Computed values

When K2Al2O2TeS (Pmm2) is calculated with r²SCAN, the volume is 22.2 Å³/atom.
When AgAl2S4 (P-42m, #111) (+0.5% equibiaxial strain in (001)) is calculated with r²SCAN, the volume is 22.1 Å³/atom.
When diplatinum silicide (Pt2Si) (Fm-3m, #225) is calculated with HSE06, the volume is 15.3 Å³/atom. Experimentally, Pt2Si (I4/mmm) has a volume of 15.49 Å³/atom (diffraction).
When Mn3Fe3PtCo (P4mm, #99) is calculated with r²SCAN, the volume is 13.4 Å³/atom.
We ran GGA-PBEsol on Hg7Se6Te (R3m, #160) (external pressure of 1 GPa) and found that its volume is 29.2 Å³/atom.
We ran SevenNet-l3i5+D3(BJ) (machine-learned potential) on rhombohedral copper scandium oxide and found that its volume is 12.7 Å³/atom. Experimentally, it has a volume of 12.75 Å³/atom (diffraction).
When Gd2Rh3Al (R-3m, #166) (external pressure of 2.5 GPa) is calculated with MACE-MPA-0 (machine-learned potential), the volume is 18.1 Å³/atom.
We ran r²SCAN on ZnPbHg4S2Se4 (Cm, #8) and found that its volume is 28.3 Å³/atom.
We ran SevenNet-0 (machine-learned potential) on LaScPd2InGa (P2/m, #10) and found that its volume is 21.7 Å³/atom.
When Ti5CoSi2 (P-4m2) is calculated with MS0, the volume is 14.4 Å³/atom.
When La2GeBr2 (P-3m1, #164) is calculated with rev-vdW-DF2, the volume is 33.1 Å³/atom.
We ran SevenNet-0 (machine-learned potential) on MoPt5Cu4 (P4/mmm, #123) (+1% equibiaxial strain in (001)) and found that its volume is 14.4 Å³/atom.